DFT (LDA) run on MgRh3Zn2O8 (magnesium rhodium zinc oxide) [R-3m, No. 166], neutral magnesium antisite on the rhodium site, 28 atoms per supercell finished: density of states within about 0.4 eV of the Fermi level = 0.610 states/eV per atom
optB88-vdW run on HfZrS2Te2, sheet finished: electron affinity = 5.05 eV
DFT-r2SCAN run on Ga4Al3AsSb6 [P1, No. 1], neutral gallium vacancy (site 4 of 4), 42 atoms per supercell finished: mean outward shift of the defect site's first shell of neighbours = -0.263 Å, largest shift of a host atom = 0.290 Å
HSEsol run on Sr3Au2Ga4 [C2/m], (010) surface, 9.0 Å film finished: density of states within about 0.2 eV of the Fermi level = 0.521 states/eV per atom
DFT-r2SCAN run on Ba2ZrSnO6 (barium zirconium tin oxide) [I4/mmm, No. 139], hydrogen atom occupying an oxygen lattice site, on 1 of 18 sublattice sites finished: substitution energy = 5.90 eV
MEAM (force field) run on beta-NiMn finished: volume = 11.7 Å³/atom [expt.: volume = 13.23 Å³/atom (diffraction)]
DFT-HSE06 run on Ga3Al5As7Sb [Cm, No. 8], tin atom occupying a gallium lattice site (site 2 of 3), on 1 of 6 sublattice sites finished: calculated widest gap near the Fermi level = 1.428 eV, calculated gap between filled and empty levels = 0.000 eV
optPBE-vdW run on BaRhAl6 [P4/mmm], neutral Rh vacancy, 32-atom cell finished: density of states within about 0.4 eV of the Fermi level = 0.381 states/eV per atom
HSEsol run on Ti5C4O [Immm], (001) surface, 7.6 Å film finished: calculated band gap = 0.00 eV
r2SCAN+rVV10 run on FrRbCu2Te2 (francium rubidium copper telluride) [Cm, No. 8], (010) surface, 8.7 Å thick finished: ionization potential = 4.08 eV
DFT-HSE06 run on Co2Ni7PtPd2 intermetallic [I4mm, No. 107] finished: magnetic moment = 0.91 μB/atom
DFT-HSE06 run on RuPdAs (ruthenium palladium arsenide) [F-43m, No. 216] finished: density of states within about 0.4 eV of the Fermi level = 0.365 states/eV per atom
DFT-PBEsol run on Y2C3N6 [C2/m] finished: shear modulus (Hill average) = 45.71 GPa, Young's modulus (Hill average) = 120.3 GPa, Poisson's ratio (Hill average) = 0.316, longitudinal speed of sound in a polycrystal = 6.865 km/s, transverse speed of sound in a polycrystal = 3.560 km/s, elastic Debye temperature = 511.6 K
r2SCAN50 run on Sr6Co2C6P5N [Pm] finished: energy of mixing from Sr3CoC3N3 and Sr3CoC3P3 in the P63/m structure = 2.796 meV/atom
SOGGA run on Ca2Mg3Au2Ga [Cm], (010) surface, 8.7 Å film (remark: doubtful: it includes the strain energy of another functional's geometry) finished: surface energy = 0.99 J/m2
DFT-HSE06 run on Zr3In [I4/mmm], neutral Zr vacancy (site 2 of 2), 36-atom cell finished: density of states within about 0.4 eV of the Fermi level = 0.753 states/eV per atom
DFT (LDA) run on bcc Ta (311), 4.5 Å thick finished: density of states within about 0.2 eV of the Fermi level = 1.176 states/eV per atom
DFT-r2SCAN run on SrMoO4 (strontium molybdenum oxide) [Cmcm, No. 63], (100) surface, 11.4 Å thick finished: surface energy = 0.29 J/m2
DFT (LDA) run on BaMoO4 [P21/m], (001) surface, 14.9 Å film finished: electron affinity = 1.87 eV
DFT-r2SCAN run on BaTeSe [Imm2], (010) surface, 11.0 Å film finished: work function = 3.90 eV
r2SCAN+SOC run on SrCuAs (strontium copper arsenide) [P63/mmc, No. 194], (11-20) surface, 4.2 Å thick (remark: doubtful: it includes the strain energy of another functional's geometry) finished: surface energy = 0.90 J/m2
PET-OMat-S (machine-learned potential) run on Rh5CoAl4 [P4/mmm] finished: lowest optical phonon at the zone centre (negative if imaginary) = 75.10 cm⁻¹
DFT-HSE06 run on Ca2Mg2SiGe [Imma, No. 74] finished: volume = 23.6 Å³/atom
N12 run on LiBa2AgP2 (lithium barium silver phosphide) [P-6m2, No. 187], (11-20) surface, 6.7 Å thick (remark: doubtful: it includes the strain energy of another functional's geometry) finished: surface energy = 0.73 J/m2